First-principles data

1. Fe3Cr3Ge2 [P-6m2], neutral vacant Cr site, 24-atom cell, from the pure elements: MACE-MPA-0 (machine-learned potential) ΔEf 0.67 eV
2. RuTiSr2O6 [P4/mmm], La substitutional on Sr, 1 in 8: DFT (LDA) substitution energy -1.59 eV
3. ZnK4P2 [R-3m]: DFT (PBE) lattice parameter along the a axis 5.657 angstrom, c-axis lattice parameter 26.27 angstrom [experimental value: a = 5.664, c = 26.101 Å (diffraction)]
4. In2Ga3PAs4 [Cm], neutral As-on-In antisite (next to 1 As and 3 P), 30-atom cell, from the pure elements: DFT (PBEsol) ΔEf 1.75 eV
5. ThCl4 [I41/amd], (110) surface, 9.0 Å film: r2SCAN+rVV10 (remark: doubtful: it includes the strain energy of another functional's geometry) specific surface energy 0.42 J/m²
6. TiZrHf2O8 [I-4], neutral vacant O site (4-fold site), 24-atom cell: hybrid DFT (HSE06) theoretical largest energy gap near the Fermi level 3.062 eV, theoretical electronic gap between occupied and empty levels 1.579 eV
7. K2Sb2HfS6 [P-3], (10-10) slab, 5.9 Å film: DFT (PBEsol) electron affinity χ 3.53 eV
8. SnBa [Cmcm], (001) slab, 14.2 Å film: DFT (PBE) (remark: doubtful) average DOS within approximately ±0.2 eV of the Fermi level 0.496 states/eV per atom